compound; space group; system; method; remark; result; lab value
YScIn2N4; R3m; -; PET-OMat-S (machine-learned potential); -; bulk modulus K 160 GPa; -
Nb4Rh; I4/m; -; HISS; -; lowest ω_opt(Γ) (< 0 if imaginary) 129.9 1/cm; -
CaNi2Ga; R-3m; -; DFT (r2SCAN); -; "basal-plane ρλ 7.083 10⁻¹⁶ Ω m²; c-axis resistivity scaling figure of merit (ρ0λ) 35.04 10⁻¹⁶ Ω m²"; -
CdSe; Fm-3m; ε_biax = +1% in the (001) plane; MS-B86bl; -; average volume per atom 23.6 Å^3/atom; unstrained CdSe (P63mc): volume = 28.05 Å³/atom (diffraction)
InAu2Bi; Pmmn; -; AM05; doubtful: it includes the strain energy of another functional's geometry; formation energy from the elements -0.14 eV per atom; -
cubic HgTe; F-43m; ε_[111] = +2%, uniaxial; hybrid DFT (HSE06); -; average volume per atom 35.8 Å^3/atom; unstrained HgTe (F-43m): volume = 33.50 Å³/atom (diffraction)
CsNO2; Cm; -; hybrid DFT (HSE06); -; average volume per atom 25.3 Å^3/atom; -
RuAl2; I4/mmm; -; DFT (r2SCAN); -; lowest ω_opt(Γ) (< 0 if imaginary) 257.4 1/cm; -